{"formula": "hexagonal Pt2Si", "case": "pressure: 5 GPa", "expt.": "Pt2Si (I4/mmm) at ambient pressure: volume 15.49 Å³/atom (diffraction)", "xc": "CHGNet 0.3.0 (machine-learned potential)", "remark": "doubtful: it relaxed to a cell whose proportions differ from the given one's by over 8%", "volume [Å³ per atom]": 14.7}
{"formula": "ordered Cd0.8Zn0.2Te", "sg": "R3m", "xc": "PBEsol", "volume [Å³ per atom]": 32.9}
{"formula": "Mo2S3Se", "sg": "P3m1", "case": "at 1.5 GPa", "xc": "r2SCAN+D3(BJ)", "volume [Å³ per atom]": 17.9}
{"formula": "ordered Sn0.5Ge0.5Te", "sg": "Pmn21", "xc": "rVV10", "volume [Å³ per atom]": 32.0}